1. C18H4Cl4As4S4 (P-1, no. 2), +3% strain along the [001] axis, no transverse cell relaxation: LDA calculated electronic band gap 0.69 eV
2. Co3 Pt1 (Pm-3m, no. 221), -1.6% (110) biaxial strain: PBEsol+DMFT calculated electronic band gap 0.00 eV
3. ordered In0.8Al0.2P0.2Sb0.8 (R3m, no. 160): HSE calculated electronic band gap 0.00 eV
4. ordered Ga0.5Al0.5P0.25Sb0.75 (P1, no. 1): GGA-PBEsol calculated electronic band gap 0.77 eV
5. B3 In1 N4 (Amm2, no. 38), biaxially strained by +1.5% in the (010) plane, cell otherwise fixed: B1WC calculated electronic band gap 1.92 eV
6. C18H10Cl2N2O4 (P21/c, no. 14), under 4 GPa: r2SCAN+D3(BJ) (remark: doubtful: a label or description may not fit the structure that was computed) calculated electronic band gap 0.00 eV
7. Sr2ZrTiO6 (Fm-3m): mTASK calculated electronic band gap 3.69 eV
8. ZnTeSe2 (C2/m), on the lattice of HgTeSe2: rev-vdW-DF2 (remark: doubtful: the gap is so narrow that the bands may be crossed or inverted) calculated electronic band gap 0.09 eV
9. Ta5Rh (Cmmm), +3% uniaxial strain along [100]: HSE03 calculated electronic band gap 0.00 eV
10. ordered Hg0.8Zn0.2Se0.4Te0.6 (R3m, no. 160): WC calculated electronic band gap 0.00 eV
11. Ca1 O3 Sn1 (R-3, no. 148): M08-SO calculated electronic band gap 7.44 eV; vs experiment: band gap 4.4 eV (powder, optical absorption)
12. ordered Ga0.5Al0.5Sb (P63mc, no. 186): mTASK calculated electronic band gap 0.00 eV